DFT results

r²SCAN run on Th₂ZrN₄ (thorium zirconium nitride) [Pbam] finished: modulus of rigidity = 78 GPa, modulus of elasticity in tension = 205 GPa
r²SCAN run on intermetallic RePd₂ [P3̄m1] finished: theoretical density = 15.05 g/cm³, energy above the convex hull of competing phases = 97 meV/atom, cohesive energy = 5.18 eV per atom, DOS at the Fermi level = 0.94 per eV per atom
r²SCAN run on γ-Ge3N4 [Fd-3m] finished: magnetic moment = 0.0 μB per atom
DD-r²SCANH with spin-orbit coupling run on Cd₃Zn₇Al₄Se₁₅ (cadmium zinc aluminum selenide) [P1] finished: calculated band gap = 3.1 eV
r²SCAN run on Mo₂Tc₂C₃ (molybdenum technetium carbide) [C2/m], (311̄) surface finished: surface formation energy = 1.1 J/m2
r²SCAN run on SrO₂ (strontium oxide) [C2/c] finished: mean atomic volume = 15 Å³/atom [measured: SrO2 (I4/mmm): volume = 13.76 Å³/atom (diffraction)]
r²SCAN run on CdLi₂SiO₄ [I4̄2m] finished: theoretical density = 4.23 g/cm³, cohesive energy = 4.91 eV per atom
HSE run on HgZn2SiS5 [P1] finished: calculated minimum direct band gap = 3.10 eV
r²SCAN+rVV10 run on InGa₃N₄ (indium gallium nitride) [Cm] finished: modulus of rigidity = 91 GPa, modulus of elasticity in tension = 234 GPa
r²SCAN run on Ac2MgGeO6 [R-3] finished: enthalpy of formation = -3.1 eV per atom
r²SCAN run on NaLaSi₄ (sodium lanthanum silicide) [P3̄m1] finished: enthalpy of formation = -0.3 eV per atom
HSE run on Mg₂Sc₂Ti₂O₉ (magnesium scandium titanium oxide) [P3̄c1] finished: calculated band gap = 4.7 eV
r²SCAN+rVV10, against HSE06's band edges run on AlSiTe₃ [R3̄], point defect Hᵢ (remark: relaxed again to a volume 8% larger than its try's) finished: donor transition level below the conduction band minimum = 0.98 eV, EA − EV = 0.82 eV, deepest defect level measured from the nearest band edge = 0.82 eV, defect formation energy of interstitial hydrogen in the +1 charge state for EF at the top of the valence band = 0.84 eV
r²SCAN+rVV10 run on YSr₂₄Si₇O₈ [Pm] finished: theoretical density = 4.00 g/cm³, cohesive energy = 4.10 eV per atom, DOS at the Fermi level = 0.04 per eV per atom
r²SCAN run on Hf₃CO₄ [R3̄m] finished: clamped-ion permittivity ε∞ computed with the r2SCAN functional = 7.33
r²SCAN+rVV10 run on RbScHf₂Te₆ (rubidium scandium hafnium telluride) [P3̄1m] finished: magnetic moment = 0.0 μB per atom
r²SCAN run on Y₃Ir₂Ge₆ (yttrium iridium germanide) [Immm] finished: mean atomic volume = 20 Å³/atom
r²SCAN+U run on Al₃VO₆ (aluminum vanadium oxide) [P1̄] finished: compression modulus = 196 GPa
r²SCAN+rVV10 run on defect chalcopyrite CdGa2S4 [I-4], (103) surface finished: surface formation energy = 0.8 J/m2
HSE run on Lu₁₇Al₁₅O₄₈ (lutetium aluminum oxide) [P1̄] finished: calculated Eg (with SOC) = 7.37 eV
r²SCAN run on intermetallic Fe₁₃Co₃(102) surface [P4/mmm] finished: surface formation energy = 2.7 J/m2
r²SCAN run on Li4GaAl3O8 [C2] finished: modulus of rigidity = 51 GPa, modulus of elasticity in tension = 131 GPa
r²SCAN run on CsRe₂O₆ (cesium rhenium oxide) [Cmmm] finished: max. atomic moment = 0.36 Bohr magnetons, magnetisation μ0M = 0.00 T, magnitude of the spin polarization at the Fermi level = 0.00 %, ferromagnetic stabilization energy relative to the lowest competing magnetic order = -12 meV per magnetic atom
HSE run on CdSb₂O₆ [P321] finished: calculated band gap = 2.9 eV [measured: CdSb2O6 (P-31m): band gap = 3.48 eV (powder, diffuse reflectance)]
r²SCAN run on RhTaO₄ (rhodium tantalum oxide) [Cmmm] finished: theoretical density = 8.63 g/cm³, cohesive energy = 6.27 eV per atom, DOS at the Fermi level = 0.038 per eV per atom
r²SCAN+rVV10 run on NaBiSn₃P₆O₂₄ [R3] finished: mean atomic volume = 13 Å³/atom
r²SCAN run on Hf₉Ta₇N₂₄ (hafnium tantalum nitride) [R3̄], (404̄1) surface finished: surface formation energy = 1.4 J/m2
r²SCAN+rVV10 run on Pb₂Ta₂O₇ (lead tantalum oxide) [Cmc2₁] finished: theoretical density = 9.64 g/cm³, energy above the convex hull of competing phases = 29 meV/atom, cohesive energy = 6.43 eV per atom
r²SCAN run on PbSnB₂O₆ [R3̄] finished: magnetic moment = 0.0 μB per atom
r²SCAN+rVV10 run on Mg₂SbI [I4̄2d] finished: modulus of rigidity = 8 GPa, modulus of elasticity in tension = 22 GPa
r²SCAN run on La3Mg3HfTaO12 [P1] finished: enthalpy of formation = -3.4 eV per atom
r²SCAN run on ZnBeTe2 [Pmn21], (120) surface finished: surface formation energy = 0.3 J/m2